TiO$_2$ (P6$_3$/mmc) by GGA-PBEsol -> mean electronic relative permittivity 3.209, long-wavelength refractive index (mean over directions) 1.791, birefringence (extraordinary less ordinary index) 0.008 [expt.: TiO2 (anatase, I41/amd): refractive index = 2.56 (single crystal, at 589 nm, natural mineral); TiO2 (rutile, P42/mnm): electronic permittivity = 7, size of the birefringence = 0.287 (at 589 nm)]
ZnMgO$_2$ (Pmc2$_1$) by GGA-PBEsol -> computed smallest direct gap 2.029 eV [expt.: ZnMgO2 (alloy, P63mc): band gap = 4.5 eV (film)]
SnAu$_2$S$_3$ (Cc), neutral missing Au atom (VAu) (site 2 of 2), 36-atom cell, μ$_i$ = μ$_i$(pure element) by r²SCAN+D3(BJ)-ATM (remark: doubtful: it includes the strain energy of another functional's geometry) -> formation energy 1.14 eV
SnGe2N4 (I-42d) by optB88-vdW -> volume 12.9 Å³ per atom
GeSi$_5$ (P-3m1), Bi incorporated on the Ge sublattice (BiGe), 1 out of 8 by r²SCAN (remark: doubtful: the moment doesn't fit the electron count, so bands are partly filled on this k-mesh) -> net spin moment of the cell 0.582 μB, largest spin moment on one atom 0.013 μB
FeCu(11-20) surface (R-3m), 7.4-Å-thick slab by CHGNet 0.3.0 (machine-learned potential) -> surface energy 1.44 J/m²
WNbS$_4$ (P-6m2), P incorporated on the S sublattice (PS) (next to 3 W), 1 out of 16 by r²SCAN+rVV10 (remark: doubtful) -> density of states within about 0.4 eV of the Fermi level 0.452 states/eV per atom
Sc2TiSiO7 (Cm) by rigid-ion Morse (force field) (remark: without LO-TO splitting) -> highest zone-center phonon frequency 1001 cm⁻¹
HgMgSeTe (R3m) by SevenNet-0 (machine-learned potential) -> bulk modulus 38 GPa
AlGa$_3$P$_4$ (Pmm2), neutral Al on the Ga site (AlGa) (site 2 of 2), 32 atoms/cell by LDA -> computed widest gap near the Fermi level 1.482 eV, computed gap between filled and empty levels 1.482 eV
ZnAl$_3$(111) surface (Pm-3m), 9.3-Å-thick slab by GGA-PBE (remark: doubtful) -> density of states within about 0.2 eV of the Fermi level 0.403 states/eV per atom
CoTiSi (P31m), neutral missing Si atom (VSi) (next to 3 Co and 6 Ti), 27-atom cell, μ$_i$ = μ$_i$(pure element) by PET-OMat-S (machine-learned potential) -> formation energy 3.32 eV
Pt4GeSi (C2/m), (010) surface, 4.0 Å film by GGA-PBE -> mean distance to the nearest neighbour 2.419 Å, distance between the film's outermost nuclei 2.195 Å, shortest distance between two atoms 2.390 Å
zinc-blende ZnSe, neutral Zn on the Se site (ZnSe), 32 atoms/cell by GGA-PBEsol -> net spin moment of the cell 2 μB, largest spin moment on one atom 0.247 μB
FeMnPBr (Pmm2), isolated sheet, 1L nanosheet by rVV10 (remark: doubtful) -> work function 5.40 eV
CdAl2Se4 (Fd-3m), neutral Cd vacancy, 28-atom cell by GGA-PBE (remark: doubtful: the moment doesn't fit the electron count, so bands are partly filled on this k-mesh) -> net spin moment of the cell 1.298 μB, largest spin moment on one atom 0.097 μB
AlInN$_2$ (R-3m), O incorporated on the N sublattice (ON), 1 out of 14 by r²SCAN -> computed widest gap near the Fermi level 1.790 eV, computed gap between filled and empty levels 0.000 eV [expt.: Al0.5In0.5N (alloy, wurtzite, P63mc): optical gap = 2.56 eV (film, sputtered on sapphire, degenerate n-type 10^20-10^21 cm-3, Burstein-Moss shifted)]
IrRuO$_4$ (P-42$_1$m), neutral missing O atom (VO) (next to 2 Ir and 1 Ru), 24-atom cell, μ$_i$ = μ$_i$(pure element) by r²SCAN -> formation energy 3.70 eV
GaS (P6$_3$mc) by PBE+D3(BJ) -> lattice constant a 3.607 Å, lattice constant c 30.84 Å, density 3.892 g/cm³, mean distance to the nearest neighbour 2.355 Å, mean spacing of the layers 7.709 Å [expt.: GaS (hexagonal (lamellar), P63/mmc): density = 3.86 g/cm³]
alpha-ZrSi (Pnma), neutral Si interstitial, 32-atom cell, Si-rich by GGA-PBEsol -> formation energy 3.98 eV
Zn$_4$Mg$_3$O$_7$ (R3m), neutral missing Mg atom (VMg) (site 2 of 3), 42 atoms/cell by GGA-PBE (remark: doubtful: the moment doesn't fit the electron count, so bands are partly filled on this k-mesh) -> computed widest gap near the Fermi level 1.096 eV, computed gap between filled and empty levels 0.000 eV
CdCoIrSi(110) surface (P4mm), 6.0-Å-thick slab by r²SCAN (remark: doubtful) -> work function 4.60 eV
MoWTe$_4$ (Cm), isolated sheet, 2L by PBE+D3(BJ) -> cleavage energy 0.60 J/m²
TiZrNbHfO$_8$ (I-4) by GGA-PBE -> formation energy -3.09 eV per atom
spinel In$_2$CdS$_4$ by HSE06@PBE -> computed band gap 2.08 eV [expt.: band gap = 2.28 eV (300 K, indirect, absorption)]
AuPd$_2$ (Immm), neutral missing Au atom (VAu), 27 atoms/cell by GGA-PBEsol (remark: doubtful) -> density of states within about 0.4 eV of the Fermi level 1.136 states/eV per atom
SnHfZrPb$_3$O$_9$ (Cm) by GGA-PBE -> hole mass (harmonic mean over directions) 1.797 m_e
SnHfSe$_2$S$_2$ (P1) by GGA-PBE -> formation energy -0.75 eV per atom
Na$_3$HF$_2$(100) surface (C2/m), 15.1-Å-thick slab by GGA-PBE -> electron affinity 0.96 eV
Zr$_2$HfN$_4$ (Imma) by revPBE -> volume 13.8 Å³ per atom
HfSeTe (P3m1), sheet, 2 layers by GGA-PBE (remark: doubtful) -> work function 4.32 eV
Ni$_2$O$_3$(0001) surface (R-3c), 8.8-Å-thick slab by r²SCAN -> net magnetic moment 0.40 μB per atom